Formula & Symmetry & Method & Remark & K0 [GPa] & experiment \\
\hline
wurtzite copper(I) iodide & - & PET-OMAD-S (machine-learned potential) & - & 49 & CuI (F-43m): bulk modulus 36.6 GPa (powder, high-pressure neutron diffraction) \\
TiMoC & P3m1 & r2SCAN & doubtful: the cell is unstable against strain in DFT & 231 & - \\
rhombohedral germanium telluride & - & PBEsol & - & 44 & bulk modulus 36.7 GPa (resonant ultrasound spectroscopy at room temperature) \\
periclase (magnesium oxide) & - & PET-OMAD-S (machine-learned potential) & - & 163 & bulk modulus 163 GPa (periclase, adiabatic) \\